DFT results

* WMoS2Se2 in Pm: PBE (remark: doubtful) electron effective mass m* 0.57 mₑ
* Zn₂HgTe₃ in P6₃mc, No. 186: MACE-MPA-0 (machine-learned potential) cell volume per atom 32.1 Å³/atom
* Ga₃InSe₃S in P3m1, No. 156, under biaxial strain of +2% in the (0001) plane, other dimensions fixed: r2SCAN+D3(BJ) electron effective mass m* 0.17 mₑ
* cotunnite HfO₂: r²SCAN cell volume per atom 9.8 Å³/atom; vs experiment: HfO2 (P21/c): volume = 11.53 Å³/atom (diffraction)
* Ti in Fm-3m: SevenNet-0 (machine-learned potential) single-crystal elastic constant C11 97.69 GPa, single-crystal elastic constant C12 99.06 GPa, single-crystal elastic constant C44 22.31 GPa
* FeNi in C2/c, No. 15: PBEsol theoretical density 8.799 g/cm^3, mean NN distance 2.451 Å, lattice constant a 4.954 Å, length of lattice vector b 9.910 Å, cell length c 4.292 Å, lattice parameter β (conventional cell) 124.9 degrees; vs experiment: FeNi (tetrataenite, P4/mmm): density = 8.275 g/cm³ (calculated from cell)
* WSeTe, isolated sheet, in-plane strain: -2%, biaxial: PBE (remark: doubtful) E_vac − E_CBM 3.83 eV
* PtV₆Si in Pm3̄, No. 200, biaxial ε_∥ = -0.75%, (001) plane: PET-OMat-S (machine-learned potential) cell volume per atom 13.3 Å³/atom
* thortveitite-type V₂Mn₂O₇: r²SCAN highest spin moment of any atom 4.364 Bohr magnetons; vs experiment: V2Mn2O7 (alpha, triclinic, P-1): ordered moment = 5.19 μB (single crystal, for Mn, 4 K, single-crystal neutron diffraction refinement)
* 3R-WS2 in R3m, -2.4% biaxial strain in the (0001) plane: HSE06@PBE theoretical bandgap 1.42 eV; vs experiment: unstrained WS2 (3R, R3m): optical gap = 2.07 eV
* Cu3Au-type Pt₃Mn: PBEsol density of electronic states g(E) within roughly 0.2 eV on either side of the Fermi level 0.808 states/eV per atom, average band velocity magnitude at E_F 4.092 10⁵ m/s, spin polarization ratio near the Fermi energy 28.71 %, highest spin moment of any atom 3.686 Bohr magnetons, direction-averaged Drude plasma frequency 6.152 eV, directionally averaged resistivity–mean free path product 7.492 10⁻¹⁶ Ω m²; vs experiment: ordered moment = 3.64 μB (Cu3Au type, for Mn, ordered state)
* RbCsTeI₆ in F4̄3m, No. 216, +4.5% uniaxial deformation along [001], cell otherwise fixed: PBEsol mean NN distance 3.194 Å, minimum distance from Te to its nearest neighbors 2.935 Å, d_max from Te to its first coordination shell 2.947 Å
* W3O in P-31c: PBEsol theoretical density 17.58 g/cm^3, mean NN distance 2.186 Å, lattice constant a 5.113 Å, cell length c 9.471 Å, mean distance d_avg of the 2 nearest atoms from the W site 2.200 Å; vs experiment: W3O (A15, Pm-3n): density = 14.8 g/cm³
* AgNa₅F₆ in P2/m, No. 10, +0.8% uniaxial strain parallel to [100]: PBE (remark: doubtful) orientationally averaged effective hole mass (harmonic average) 9.323 mₑ
* tetragonal ZrO₂: HSE06@PBE theoretical minimum vertical band gap 6.224 eV; vs experiment: ZrO2 (tetragonal, P42/nmc): smallest direct gap = 5.87 eV (film, nanostructure, 5 nm layers in Al2O3 nanolaminate, Al2O3 absorption subtracted, optical transmission and reflection)
* W₃Hf₃C₅ in Cm, No. 8: vdW-DF2 density of electronic states g(E) within roughly 0.4 eV on either side of the Fermi level 0.364 states/eV per atom